1. trigonal Nb3Co8Pt (space group P3m1), at 12 GPa: DFT (r2SCAN) volume 12.1 Å³/atom
2. monoclinic MgBi2O4 (space group C2/m), on the lattice of CdBi2O4: hybrid DFT (HSE06) calculated band gap 2.66 eV
3. orthorhombic PdIn (space group Cmcm): DFT-PBEsol density of states within about 0.2 eV of the Fermi level 0.344 states/eV per atom, shear modulus (Hill average) 17.17 GPa, Young's modulus (Hill average) 48.89 GPa, Poisson's ratio (Hill average) 0.424, longitudinal speed of sound in a polycrystal 3.747 km/s, transverse speed of sound in a polycrystal 1.362 km/s
4. Sr2NiAuAl4 (space group Amm2): DFT (r2SCAN) volume 22.1 Å³/atom
5. orthorhombic Rb2Ag2HfO4 (space group C222): DFT (r2SCAN) hole mass (harmonic mean over directions) 1.497 m_e
6. tetragonal Au2AgSn (space group P4/mmm): TM density of states within about 0.2 eV of the Fermi level 0.286 states/eV per atom, mean Fermi velocity 9.909 10⁵ m/s
7. orthorhombic LiAgAl2Sn2Se8 (space group Imm2): DFT (LDA) onset of strong absorption (10 per μm) 2.008 eV, reflectance at 589 nm 30.01 %, refractive index at 589 nm 3.338, extinction coefficient at 589 nm 0.508, refractive index at 193 nm 1.593, extinction coefficient at 193 nm 2.051
8. orthorhombic zinc aluminate (space group Cmcm): DFT-PBEsol hole mass (harmonic mean over directions) 1.418 m_e, shear modulus (Hill average) 75.73 GPa, Young's modulus (Hill average) 203.5 GPa, Poisson's ratio (Hill average) 0.343, longitudinal speed of sound in a polycrystal 7.965 km/s [measured: ZnAl2O4 (Fd-3m): Young's modulus 282 GPa (polycrystal); ZnAl2O4 (gahnite, Fd-3m): shear modulus 95.1 GPa (Voigt-Reuss-Hill average, Brillouin scattering)]
9. Mg2Ge2Sb3P (space group C2): DFT (r2SCAN) density 4.260 g/cm³, mean distance to the nearest neighbour 2.516 Å, lattice constant a 13.15 Å, lattice constant b 6.320 Å, lattice constant c 6.200 Å, β of the conventional cell 116.7 °
10. trigonal RbCoBiCl6 (space group P312), spins alternating (10-11) planes: DFT-PBEsol volume 30.6 Å³/atom
11. rhombohedral PdNiF6 (space group R-3), spins up-down-up-down: LDA+U largest spin moment on one atom 1.738 μB, energy relative to the parallel start -0.118 meV per Ni atom
12. monoclinic Si3C2Ge (space group Cm): DFT (r2SCAN) density of states within about 0.4 eV of the Fermi level 0.127 states/eV per atom